DFT results

Compound & Symmetry & System & Functional & Result & experimental value \\
\hline
tetragonal zirconium nickel aluminum silicide ZrNi2Al4Si & I4/mmm & (001) surface plane, non-spin-polarized & r2SCAN+rVV10 & E_surf 1.83 J/m2 & - \\
orthorhombic Ta-Mo-Tc compound Ta2MoTc2 & Cmmm & - & r2SCAN & 300 K resistivity of 8-nm-wide square nanowires calculated with the r²SCAN functional 18.7 μΩ·cm & - \\
trigonal ScAlTeO6 & P312 & temperature: 300 & r2SCAN & phonon thermal conductivity along the c axis at room temperature from r2SCAN Boltzmann transport calculations 11.58 W/m-K; increase in κL from natural abundance to isotopically pure at room temperature in r2SCAN 1.6 % & - \\
hexagonal tungsten disilicide & P6222 & - & Boltzmann transport at a constant relaxation time (r2SCAN's bands fitted to HSE06's, with spin-orbit coupling) & Fermi surface complexity factor at 600 K for a hole concentration of 10²⁰ cm⁻³ 2.9 & - \\
spinel cadmium thioaluminate & - & - & r2SCAN & bulk modulus 88 GPa & CdAl2S4 (I-4): bulk modulus 41.2 GPa (powder, 300 K, synchrotron X-ray diffraction in a diamond anvil cell) \\
rhombohedral silver copper tantalum telluride Ag3Cu3Ta2Te8 & R3m & - & r2SCAN & bulk modulus 26 GPa & - \\
Bi2CuO4 & P4/ncc & - & r2SCAN+U & maximum local magnetic moment 0.65 μ_B; saturation magnetization 0.00 T; energy change from FM to the most stable non-FM ordering -8 meV per magnetic atom & ordered moment 0.85 μB (for Cu, by neutron diffraction) \\
monoclinic lead selenide Pb2Se5 & C2 & - & HSE06 & calculated electronic band gap 1.33 eV & - \\